First-principles data

Crystal	Space group	Case	Method	Remark	Volume [Å³ per atom]	experimental value
Sr₄PSbICl	P1̄	chemically ordered, P2/m	PBEsol	-	34.3	-
Cu₂MnHfS₄	I4̄2m	biaxially strained by -1% in the (010) plane	HSE06	-	20.6	-
Zr₂HfPdSi₄	Pm	uniaxial [100] strain of +3.6%	MACE-MPA-0 (machine-learned potential)	-	17.2	-
Cs₃MnCl₅	I4/mcm	-	r2SCAN	-	35.3	-
ordered Sr₀.₈Ca₀.₂Te	R3̄m	-	SevenNet-l3i5 (machine-learned potential)	-	36.9	-
FeTa2O6	P42/mnm	-	PBEsol	-	11.4	volume = 11.58 Å³/atom (diffraction)
Sb₂B₃N₅	I4̄m2	-	SCAN+rVV10	-	9.3	-
SrAg₂SiS₃Se	P1	-	HSE06	-	23.0	-
antimony sulfide	R3̄c	-	PBEsol	doubtful: it relaxed to a cell whose proportions differ from the given one's by over 8%	26.0	Sb2S3 (Pnma): volume = 24.36 Å³/atom (diffraction)
Ta₂Sn₃S₆Se₄	P3m1	at a pressure of 0.5 GPa	rev-vdW-DF2	-	22.3	-
C4F12O5Sb2	C2/c	at 4 GPa	PET-MAD-S 1.6+D3(BJ) (machine-learned potential)	-	11.4	C4F12O5Sb2 (C2/c) at ambient pressure: volume = 14.76 Å³/atom (diffraction)
BaAsO₃	Fm3̄m	-	PBEsol	-	12.9	-
C9Cl5N	P-1	-	SevenNet-0+D3(BJ) (machine-learned potential)	-	18.2	-
Ba2SnSeS6	Pmn21	-	PBEsol	-	24.4	-
FeRu₃Al₁₂	Amm2	biaxially strained by -0.75% in the (001) plane	r2SCAN	-	16.5	-
Sr₂ZrPt₃Sb₄	P4̄m2	-	PBEsol	-	23.8	-
Mg3Pd4Cd2	P-3m1	-	r2SCAN	-	16.7	-
silver thiogallate	P3m1	-	SCAN+rVV10	-	18.5	AgGaS2 (I-42d): volume = 21.30 Å³/atom (diffraction)
RbGaHf₂O₆	P4/mmm	biaxially strained by +3% in the (110) plane	PBEsol	-	15.0	-
Sc₅PdGa₄	P4/mmm	-	r2SCAN	-	18.5	-
C₂₆H₈F₄N₄S₂	P2₁/c	at a pressure of 0.5 GPa	HSE06+D3	-	11.5	C26H8F4N4S2 (P21/c) at ambient pressure: volume = 12.05 Å³/atom (298 K, diffraction)
NbTe4	P4/mcc	-	PET-OMAD-S+D3(BJ) (machine-learned potential)	-	26.6	volume = 28.88 Å³/atom (diffraction)
In3Se4	R-3m	at 3 GPa	r2SCAN+D3(BJ)	-	23.7	-
BaMgZn₂	R3m	-	PET-MAD-S 1.6 (machine-learned potential)	-	27.5	-